{"formula": "SiBr₄", "sg": "I-42m, #121", "measured": "SiBr4 (P21/c): volume = 33.91 Å³/atom (147 K, diffraction)", "xc": "r2SCAN+D3(BJ)", "volume [Å³/atom]": 34.0}
{"formula": "AlBN₂", "sg": "P-4m2, #115", "xc": "LDA", "computed band gap [eV]": 2.98}
{"formula": "Ca₂RhZn₃", "sg": "R-3m, #166", "xc": "PBEsol+DMFT", "computed band gap [eV]": 0.00}
{"formula": "spinel ZnGa₂O₄", "xc": "OFR2", "computed smallest direct gap [eV]": 2.771}
{"formula": "VW₂MoSi₈", "sg": "P4/mmm, #123", "xc": "PBEsol", "elastic constant C33 [GPa]": 517.1, "elastic constant C44 [GPa]": 211.1, "Poisson's ratio (Hill average)": 0.173, "longitudinal speed of sound in a polycrystal [km/s]": 7.681, "transverse speed of sound in a polycrystal [km/s]": 4.832, "elastic Debye temperature [K]": 671.2}
{"formula": "Li2BaSe2", "sg": "P-3m1", "case": "on the lattice of Li2SrSe2", "xc": "DD-PBE0", "computed band gap [eV]": 3.62}
{"formula": "PdCu₃", "sg": "I4/mmm, #139", "xc": "HSE06", "remark": "doubtful: it includes the strain energy of another functional's geometry", "formation energy [eV/atom]": -0.15}
{"formula": "AlB2N2P", "sg": "I-4m2", "case": "-3% uniaxial strain along [110]", "xc": "sX-LDA", "computed band gap [eV]": 1.59}